Simulation summary

We ran MS0 on tetragonal HfVMoGa4 [I-4m2] (remark: doubtful: it includes the strain energy of another functional's geometry) and found that its formation energy from the elements is -0.39 eV atom⁻¹. When trigonal Rh2Mg2Sn [P-3m1] is calculated with PET-OMAD-S (machine-learned potential), the formation energy from the elements is -0.44 eV atom⁻¹. When cubic IrMo7 [Fm-3m] is calculated with SevenNet-0 (machine-learned potential), the formation energy from the elements is -0.02 eV atom⁻¹. When Hf4Fe4Ir2Rh2AlIn3 [Fmm2] is calculated with GGA-PBEsol, the formation energy from the elements is -0.50 eV atom⁻¹. We ran GGA-PBEsol on orthorhombic CuAuSn8 [C222] and found that its formation energy from the elements is -0.07 eV atom⁻¹. When triclinic C28H24N2O4Se4 [P-1] is calculated with DFT-LDA (remark: doubtful: it includes the strain energy of another functional's geometry), the formation energy from the elements is -0.14 eV atom⁻¹. When monoclinic Mg3Pt2Al4 [C2/m] is calculated with r²SCAN, the formation energy from the elements is -0.62 eV atom⁻¹. We ran r²SCAN-L on hexagonal YSn2 [P6/mmm] and found that its formation energy from the elements is -0.31 eV atom⁻¹. As measured, YSn2 (Cmcm) has a formation enthalpy of -194.5 kJ/mol (direct isoperibol calorimetry). We ran r²SCAN on tetragonal Ba2SnPbO6 [P4/mmm] and found that its formation energy from the elements is -2.17 eV atom⁻¹. We ran r²SCAN on TiNbPt14 [P-1] and found that its formation energy from the elements is -0.45 eV atom⁻¹. We ran DFT-LDA on monoclinic La2TaNbO8 [C2] (remark: doubtful: it includes the strain energy of another functional's geometry) and found that its formation energy from the elements is -3.58 eV atom⁻¹. When orthorhombic YAg3Al2 [Cmmm] is calculated with r²SCAN, the formation energy from the elements is -0.34 eV atom⁻¹. When monoclinic Mn5Co3B8 [Cm] is calculated with GGA-PBEsol, the formation energy from the elements is -0.48 eV atom⁻¹. When hexagonal Hf3Zr3VBi2 [P-62m] is calculated with GGA-PBEsol, the formation energy from the elements is -0.25 eV atom⁻¹. When hexagonal Ti4InSnC2 [P-6m2] is calculated with WC (remark: doubtful: it includes the strain energy of another functional's geometry), the formation energy from the elements is -0.80 eV atom⁻¹. When TaW3S7Te [P3m1] is calculated with DFT-LDA (remark: doubtful: it includes the strain energy of another functional's geometry), the formation energy from the elements is -0.93 eV atom⁻¹.